CdBe2S2Se [Imm2] was studied in r2SCAN meta-GGA, where its longest distance from Se to its first shell of neighbours equals 2.240 Å. NiRuSc<sub>2</sub> [P4/mmm, No. 123] was studied in vdW-DF-cx, where its formation energy equals -0.60 eV per atom. Within DFT (PBEsol), Co<sub>2</sub>Yb [Fd-3m, No. 227] (biaxially strained by +3% in the (001) plane, cell otherwise fixed) is found to have a density of states within about 0.2 eV of the Fermi level of 1.897 states/eV per atom, a spin polarisation near the Fermi level of -80.85 %, a largest spin moment on one atom of 1.426 μB, an energy relative to the unstrained cell of 20.52 meV/atom and a mean in-plane stress, positive in tension of 7.183 GPa. Within DFT (PBEsol), Sc2AlN3 [P-3m1] is found to have a calculated band gap of 0.27 eV. CdS [P4<sub>2</sub>/mnm, No. 136] (uniaxial [110] strain of -1.2%) was studied in PET-MAD-S 1.6 (machine-learned potential), where its volume equals 26.4 Å³ per atom. When unstrained CdS (F-43m) is measured, the volume is 24.81 Å³/atom (diffraction). CuNb<sub>2</sub>CS<sub>2</sub> [P3m1, No. 156] was studied in DFT (PBEsol), where its resistivity at 300 K equals 49.8 μΩ cm. Within DFT-LDA, ZrTiNi2Cu2In2 [P-4m2] (remark: doubtful: it includes the strain energy of another functional's geometry) is found to have a formation energy of -0.34 eV per atom. Pt4Se3S [I-42m] was studied in DFT (PBEsol), where its bulk modulus equals 125 GPa. NiMnO<sub>2</sub> [Cmmm, No. 65] was studied in HSE06 hybrid DFT (remark: doubtful), where its formation energy equals -1.63 eV per atom. Nb5VIn2 [I4/mmm] was studied in HSE06 hybrid DFT, where its calculated band gap equals 0.00 eV. marcasite-type OsP<sub>2</sub> [Pnnm, No. 58] was studied in SevenNet-l3i5 (machine-learned potential), where its volume equals 14.9 Å³ per atom. As measured, it has a volume of 14.64 Å³/atom (diffraction). Within PET-OMAD-S (machine-learned potential), GaNaSiO<sub>4</sub> [I-4, No. 82] is found to have a bulk modulus of 51 GPa. PdRhYLa [Amm2, No. 38] was studied in r²SCAN+rVV10, where its density of states within about 0.2 eV of the Fermi level equals 0.579 states/eV per atom and its mean Fermi velocity equals 4.543 10⁵ m/s. tetragonal BaO2 [I4/mmm] (+1.2% shear strain between [001] and [110]) was studied in LMBJ, where its calculated band gap equals 4.21 eV. Within optB88-vdW, HfS<sub>2</sub> [R-3m, No. 166] (at 1.5 GPa) is found to have a calculated band gap of 0.62 eV. Experimentally, HfS2 (1T layered, P-3m1) at ambient pressure has a band gap of 2.0 eV. Au<sub>4</sub>Pt<sub>5</sub> [I4/mmm, No. 139] was studied in DFT-LDA (remark: doubtful: it includes the strain energy of another functional's geometry), where its formation energy equals 0.07 eV per atom. Within MEAM (force field), wurtzite AlN (shear strain of +3% between the [1-100] and [11-20] directions) is found to have an energy relative to the unstrained cell of 1.705 meV/atom and a shear stress of 1.594 GPa. Within HSE06 hybrid DFT, Al<sub>3</sub>GaP<sub>2</sub>As<sub>2</sub> [Pmm2, No. 25] is found to have a calculated smallest direct gap of 2.122 eV. Cs2KIrH6 [Fm-3m] was studied in vdW-DF2 (remark: without LO-TO splitting), where its highest zone-center phonon frequency equals 1836 cm⁻¹. Within LAK, ZnMg<sub>2</sub>O<sub>3</sub> [P4<sub>2</sub>/mmc, No. 131] (remark: doubtful: it includes the strain energy of another functional's geometry) is found to have a formation energy of -2.48 eV per atom. CrB-type NbB [Cmcm] was studied in vdW-DF3-opt2, where its formation energy equals -0.81 eV per atom. Sn3Si2 [R-3m] was studied in optB88-vdW, where its volume equals 29.7 Å³ per atom. Within HSE06 hybrid DFT, AgSrSb [P6<sub>3</sub>mc, No. 186] (lattice parameters set to CaAgSb values) is found to have a calculated band gap of 0.41 eV. Within DFT (PBEsol), Al<sub>4</sub>Ti<sub>2</sub>Ta [I4/mmm, No. 139] is found to have a formation energy of -0.27 eV per atom.